Computed values

PBEsol run on CoPtNiAl3 in C2/m, #12 (remark: doubtful: it includes the strain energy of another functional's geometry) finished: formation energy = -0.70 eV per atom
LDA run on delta′-Ti2N in I41/amd, #141, neutral interstitial H atom (H_i), cell size N_atoms = 30 finished: density of states within about 0.4 eV of the Fermi level = 0.498 states/eV per atom
PBEsol run on TiNbW2Al12 in I4/mmm, neutral Ti-on-W antisite, 32-atom cell finished: mean outward shift of the defect site's first shell of neighbours = -0.006 Å, largest shift of a host atom = 0.022 Å
HSE06@PBE run on Bi2Sb2SeS3Te2 in Pm, sheet, 2 layers finished: calculated smallest direct gap = 1.250 eV
PBE run on SnGeSi2O8 in Imm2, #44 finished: formation energy = -2.03 eV per atom
MACE-MPA-0 (machine-learned potential) run on LiCoAs in P4/nmm, #129, (100) facet, 9.4-Å-thick slab finished: surface energy = 1.06 J/m²
PET-OMAD-S (machine-learned potential) run on TaWMo in Fmm2, (010) surface, 6.9 Å film finished: surface energy = 3.06 J/m²
SevenNet-0 (machine-learned potential) run on MgZnSi2O6 in R3 finished: shear modulus (Hill average) = 87.59 GPa, Young's modulus (Hill average) = 225.8 GPa, elastic constant C11 = 396.1 GPa, elastic constant C12 = 147.9 GPa, elastic constant C13 = 69.88 GPa, elastic constant C33 = 282.8 GPa
PBEsol run on α-quartz SiO2 in P3221, #154, (0001) facet, 9.1-Å-thick slab finished: ionization potential = 8.38 eV [observed: SiO2 (amorphous): ionisation energy 9.4 eV]
PBEsol run on Cs2SnI6 double perovskite, (111) facet, 6.7-Å-thick slab finished: ionization potential = 5.70 eV [observed: Cs2SnI6 (Fm-3m): ionisation energy 5.94 eV (powder, 300 K, UPS)]
LDA run on Cd2ZnTe3 in P3m1, #156, (11-20) facet, 9.2-Å-thick slab finished: electron affinity = 4.13 eV
PBEsol run on ZrSnS4 in Imma, #74 (remark: doubtful: the gap is so narrow that the bands may be inverted) finished: hole mass (harmonic mean over directions) = 0.596 m_e
r²SCAN+D3(BJ) run on beta-BiI in C2/m, #12, substitutional As impurity at the Bi site (As_Bi) (3-fold site), site fraction 1/12 finished: lattice constant a = 14.88 Å, lattice constant b = 4.327 Å, lattice constant c = 10.63 Å, mean distance from the doped site to its 3 nearest neighbours = 2.781 Å, change in volume per atom = -1.336 %
PBE run on Zn4S2SeTe in Cm, #8, (010) facet, 6.1-Å-thick slab finished: mean distance to the nearest neighbour = 2.365 Å, distance between the film's outermost nuclei = 4.711 Å, shortest distance between two atoms = 2.279 Å
PBE run on Ni2In3 in P-3m1, #164 finished: density of states within about 0.2 eV of the Fermi level = 0.330 states/eV per atom
r2SCAN run on Cd2SeTe in P3m1, (11-20) surface, 6.7 Å film finished: calculated band gap = 2.09 eV